Formula & Space group & lab value & Functional & Mean atomic volume [A^3/atom] \\
\hline
C14H26CoO6 & P-1 & volume = 8.88 Å³/atom (298 K, diffraction) & r²SCAN+rVV10 & 8.1 \\
ZnInGaBr4 & P21/m & - & r²SCAN+rVV10 & 30.5 \\
SrTmSi$_{4}$N$_{7}$ & P6$_{3}$mc & - & r2SCAN & 11.6 \\
CrTi$_{4}$N$_{5}$ & I4/mmm & - & r2SCAN & 9.4 \\
La$_{2}$PtAu & Pmc2$_{1}$ & - & r2SCAN & 26.4 \\
Hf$_{11}$N$_{12}$ & P$\bar{1}$ & - & r2SCAN & 11.9 \\
LiInAl$_{2}$Cl$_{8}$ & P$\bar{3}$m1 & - & r²SCAN+rVV10 & 28.8 \\
Ba$_{2}$BiZnO$_{6}$ & Fm$\bar{3}$m & - & r2SCAN & 14.3 \\